Compound & Space group & Case & Functional & Remark & Result & experiment \\
\hline
amorphous In-Zn mixed oxide with a molar In-to-Zn ratio of 1:3 & - & O atom (neighbours Zn at 1.93 Å (which has 4 O), Zn at 1.93 Å (4 O), Zn at 2.05 Å (4 O), In at 2.12 Å (6 O)), defect-free, quenched sample 4, 1 eV broadening, energy scale calibrated to ZnO's measured peak & LAK with a full core hole on r2SCAN geometries & not checked against measurements; a learned potential made the glass & oxygen K-edge photoabsorption cross section at peak 1 of 3 0.94 Mb; O K-edge XAS peak cross-section (peak 2 of 3) 0.85 Mb; photoabsorption cross-section σ at the 3rd of 3 O K-edge peaks 0.46 Mb & - \\
clean GaN(10-10) surface & - & etch step (*N)2(*NH)GaCl → the surface without it + GaCl(g) (GaCl leaving; once the site has reacted with 1 HCl), 0.99 nm² cell & HSE06-D3(BJ)//r2SCAN+rVV10 & - & theoretical band gap of the thin slab before the reaction step, including surface states 2.89 eV; slab valence band maximum (VBM) including surface states, relative to vacuum, before reaction -6.82 eV; vacuum-referenced lowest unoccupied eigenvalue of the slab prior to the step -3.93 eV; theoretical thin-slab band gap including surface states after the reaction step and removal of any gaseous product 1.06 eV; highest occupied energy level of the slab relative to vacuum after the reaction step and removal of any gaseous product -5.80 eV; slab LUMO energy vs. vacuum after reaction, with any gas-phase product removed -4.74 eV & - \\
clean Mo(110) & - & C atom (bonded to O and Ru, and to 3 Mo of the surface; one of 3 alike) of intact adsorbed tricarbonyl(1,3-cyclohexadiene)ruthenium, coverage 0.89 per nm² & RPBE ΔSCF on r2SCAN+rVV10 geometries & its lab check passed, but had no case like this & C 1s binding energy (referenced to the Fermi level, calibrated to one measured line) 284.80 eV & - \\
[Zr(H2PO4)(OH)(H2O)6]²⁺(aq) & - & dodecahedral, singlet, ligand bound by 1 phosphoryl O, protonated at phosphoryl O ×2; ligand, in any protonation state: phosphate & B3LYP-D4/C-PCM with no outer waters & - & largest harmonic wavenumber 3818 cm-1 & - \\
dissociation of adsorbed SiHCl3 into adsorbed SiHCl2 and adsorbed Cl on the Ru/Si-terminated (110) surface of CsCl-type RuSi & - & - & harmonic transition-state theory on optB88-vdW//rev-vdW-DF2 & the same calculation in rev-vdW-DF2 missed its lab check on barriers; it probably has a faster way to split; DFT didn't follow the whole path & log10 of the forward rate constant in s⁻¹ at 200 °C 5.3; log10 of the forward rate constant in s⁻¹ at 300 °C 6.5; log10 of the forward rate constant in s⁻¹ at 400 °C 7.4; 300 °C reverse rate constant per site at unit coverages, log10(k/s⁻¹) -1.5; log10 of the reactive uptake coefficient per gas-surface collision at T = 300 °C -6.1 & - \\
Si & - & C–C defect pair (C_i–C_i), charge -1, spin 1/2, about Cs symmetry, nucleus: Si with 4 Si at 2.32 to 2.36 Å, 5.12 Å from the atom with the most spin, mean of 2 alike & DD-PBE0 on HSE06 geometries & - & N↑ − N↓ in the atom's Voronoi cell 0.016 electrons & - \\
Al3Ir & P63/mmc, hexagonal & r2SCAN structure & PBEsol & - & (ρ₀λ)_a, constant mean free path 30.3 ×10⁻¹⁶ Ω m²; c-axis ρ₀λ figure of merit in the constant-mean-free-path approximation 16.6 ×10⁻¹⁶ Ω m²; ρ·λ (constant-MFP model, with ρ taken as 3/Tr σ) 23.8 ×10⁻¹⁶ Ω m² & - \\
S substituting for Ni at the Σ5 (310)[001] symmetric tilt grain boundary in fluorite NiSi2 & - & substituting for Ni 1.0 Å from the boundary plane, one solute atom per 0.92 nm² & r2SCAN & not checked against measurements; the solute relaxes over 1 Å off that site & energy of the segregated solute minus that of the solute on a substitutional site in bulk NiSi2 -1.84 eV & - \\
clean amorphous InGaZnO4 surface & - & etch step *Zn + *OH + HCl(g) → *Zn-Cl + H2O(g) (HCl turning OH into H2O, with its Cl going to Zn; once the site has reacted with 1 HCl), 1.16 nm² cell & ωB97M-V//r2SCAN+rVV10 & not checked against measurements; one patch of a glass that a learned potential made & net reaction energy including product desorption, relative to the separated reactants 0.40 eV & - \\
the gas-phase dissociative ionization e⁻ + IrMeCl3 → IrMeCl2⁺ + Cl + 2 e⁻ & - & - & PBE0-D3(BJ)//ωB97X-D3(BJ) & not checked against measurements; a ground state's spin is unsure & 0 K thermochemical threshold energy 11.63 eV & - \\
Ru(0001), with a quarter layer of O in hcp hollows (2×2) & - & surface Ru atom (bonded to 9 Ru, and to Cl of the adsorbate; 1.2 Å below the adsorbate-free surface's top heavy atom; one of 2 alike) beside intact adsorbed ZrCl4, coverage 0.99 per nm² & r2SCAN+rVV10 & - & shortest Ru-Ru bond distance 2.59 Å; longest Ru–Ru bond length 2.73 Å; Ru(surface)-Cl(adsorbate) bond distance 2.48 Å & - \\
α-Zn3P2 & P42/nmc, tetragonal & - & rev-vdW-DF2 & - & atomic volume 19 Å³/atom & volume = 18.59 Å³/atom (diffraction) \\
a-Ga2O3 & - & O atom (bonded to 3 Ga; 2.00 Å from the defect) at interstitial H (charge -1; as a hydroxyl; nearest metals Ga at 2.6 Å, Ga at 2.6 Å, Ga at 2.8 Å, Ga at 2.9 Å and Ga at 3.1 Å) & r2SCAN & such values missed their lab check; a learned potential made the glass; metals trap two of the electrons, and in HSE06 such forms are almost never as stable as charge +1; includes a lasting rearrangement of the glass & nuclear quadrupole coupling constant C_Q of ¹⁷O 3.56 MHz; quadrupolar asymmetry parameter η_Q 0.20 & - \\
amorphous Si3N4 with surface densities of 4.3 NH2 and 4.3 NH per nm² & - & tricarbonyl(trimethylenemethane)ruthenium adsorbed, 1.16 nm² cell & transition-state theory on r2SCAN+rVV10 & not checked against measurements; one patch of a glass that a learned potential made; the slab has a lower form & Arrhenius E_des for intact molecular desorption at 250 °C 0.57 eV; log10(A_des / s⁻¹) for molecular desorption at 250 °C 17.0; log10 of the first-order rate constant for molecular desorption in s⁻¹ at 150 °C 10.3; log10 of the first-order rate constant for molecular desorption in s⁻¹ at 250 °C 11.6; log10 of the first-order rate constant for molecular desorption in s⁻¹ at 350 °C 12.4; log10 of the first-order rate constant for molecular desorption in s⁻¹ at 450 °C 13.0 & - \\
monoclinic HfO2 & - & C substituting for O (C_O), charge -1, spin 1/2, on the O site with 4 Hf at a mean 2.20 Å, about C1 symmetry, nucleus: Hf with 6 O at 2.04 to 2.27 Å and 1 C at 2.27 Å, 2.27 Å from the atom with the most spin & PBEsol on HSE06 geometries & this charge is never the stable one & N↑ − N↓ in the atom's Voronoi cell 0.083 electrons & - \\
the reaction Al(CH3)3Cl* + WCl4* → Al(CH3)2Cl* + W(CH3)Cl4* on W(110) & - & - & harmonic transition-state theory on r2SCAN+rVV10//rev-vdW-DF2 & the same calculation in rev-vdW-DF2 missed its lab check on barriers; a bond is so stretched that an adsorbate may be little more than its pieces; the barrier may be far too high, as the path may not begin at the reactant's lowest pose; the path may not begin at the reactant's pose; only an estimate, as no saddle converged & 200 °C forward rate constant per site at unit coverages, log10(k/s⁻¹) -7.1; 300 °C forward rate constant per site at unit coverages, log10(k/s⁻¹) -3.4; 400 °C forward rate constant per site at unit coverages, log10(k/s⁻¹) -0.8 & - \\